DFT results

monoclinic Mg2Y2Rh4SnSi3 in C2/m, no. 12, P-1 order with 46% unlike pairs; HISS; density of states N(E) averaged over approximately E_F ± 0.4 eV: 0.332 states/eV per atom
rock salt GaAs in Fm-3m, no. 225; HSEsol+SOC; density of states N(E) averaged over approximately E_F ± 0.2 eV: 0.437 states/eV per atom; average Fermi velocity: 10.30 10⁵ m/s
triclinic AlBrI2 in P-1, no. 2; SCAN0; theoretical band gap: 5.21 eV
Rb2SiSb2 in Ibam, +1% biaxial strain in the (010) plane, other dimensions held; MACE-MPA-0 (machine-learned potential); strain energy per atom: 1.052 meV per atom; direction-averaged in-plane stress σ_ip (positive for tension): 0.415 GPa
monoclinic Sr2FeCuO4 (strontium iron copper oxide) in C2/m, no. 12; HSE06 hybrid DFT; distance from oxygen to the closest atom in its first coordination shell: 1.783 Å; first-shell O bond distance (max.): 1.872 Å
trigonal TiPtS2Se2 in P-3m1, no. 164, -2.25% biaxial strain in the (11-20) plane, other dimensions held; rVV10; strain energy per atom: 7.473 meV per atom; direction-averaged in-plane stress σ_ip (positive for tension): -2.696 GPa
naphthalene (C10H8); rVV10; mean atomic volume: 9.2 A^3/atom [measured: volume = 9.50 Å³/atom (80 K, diffraction)]
rhombohedral MnCr2SiSe6 in R3, no. 146, -2% biaxial strain in the (0001) plane; r2SCAN meta-GGA; mean atomic volume: 20.1 A^3/atom
rock salt YP; r2SCAN meta-GGA; bulk elastic modulus: 90 GPa
C12H12N2Te2 in P-1, +2.4% uniaxial strain along [001], other dimensions held; DD-RSH-CAM; theoretical band gap: 3.19 eV
tetragonal Zr-Ga-Cd compound ZrGaCd2 in I4/mmm, no. 139; MS1 (remark: doubtful: it includes the strain energy of another functional's geometry); E_f: -0.19 eV/atom
monoclinic ZrTaSnSe6 (zirconium tantalum tin selenide) in Cm, no. 8; HSE06 hybrid DFT (remark: doubtful: it includes the strain energy of another functional's geometry); E_f: -0.91 eV/atom
orthorhombic ordered Sn0.2Ge0.4Si0.4 in Imm2, no. 44, +3% uniaxial strain along [100]; GFN1-xTB (tight binding); mean atomic volume: 25.0 A^3/atom
cubic Cr4AgHgSe8 (chromium silver mercury selenide) in F-43m, no. 216, spins tetrahedral; HISS; net magnetic moment μ: 0.00 μB per atom
orthorhombic Ta-Nb-Ir compound TaNbIr in Fmmm, no. 69; r2SCAN meta-GGA; density ρ: 14.83 g/cm3; avg. NN distance r_NN: 2.692 Å; lattice parameter a: 5.284 Å; length of lattice vector b: 8.763 Å; c lattice constant: 9.018 Å; average Ir-site bond length (10 nearest neighbors): 2.702 Å
tetragonal MnFe3S4 (manganese iron sulfide) in P-42m, no. 111; HSE06 hybrid DFT; E_f: -0.80 eV/atom
Fe6InSb in P4/mmm; HSE12 (remark: doubtful); mean atomic volume: 14.9 A^3/atom
Fe3CoMn2 in C2/m, -1.6% biaxial strain in the (001) plane; CHGNet 0.3.0 (machine-learned potential); strain energy per atom: 3.996 meV per atom; direction-averaged in-plane stress σ_ip (positive for tension): -3.940 GPa
ilmenite-type MnGeO3 in R-3, no. 148, -0.5% biaxial strain in the (0001) plane; SevenNet-0 (machine-learned potential); mean atomic volume: 10.9 A^3/atom [measured: unstrained MnGeO3 (Pbca): volume = 12.20 Å³/atom (diffraction)]
tetragonal Ti-Ag compound Ti4Ag3 in I4/mmm, no. 139; MACE-MPA-0 (machine-learned potential); single-crystal elastic constant C44: 57.91 GPa; Poisson's ratio (Hill): 0.351; speed of sound (longitudinal, polycrystalline): 4.882 km/s; transverse wave speed c_T in a polycrystalline solid: 2.341 km/s; θ_D^el: 302.2 K
SnF2 in P4/nmm; r2SCAN meta-GGA; mean atomic volume: 14.8 A^3/atom [measured: SnF2 (P212121): volume = 18.11 Å³/atom (diffraction)]
Zr4HfTaMo2C8 in C2/m, +1% biaxial strain in the (001) plane; r2SCAN meta-GGA; density of states N(E) averaged over approximately E_F ± 0.4 eV: 0.335 states/eV per atom; strain energy per atom: 4.082 meV per atom; direction-averaged in-plane stress σ_ip (positive for tension): 5.496 GPa
orthorhombic MnTe5 (manganese telluride) in Cmmm, no. 65; GGA-PBEsol (remark: not the ground state); mean atomic volume: 28.9 A^3/atom
cubic Hf4GaS8 (hafnium gallium sulfide) in F-43m, no. 216; SevenNet-0 (machine-learned potential); mean atomic volume: 21.6 A^3/atom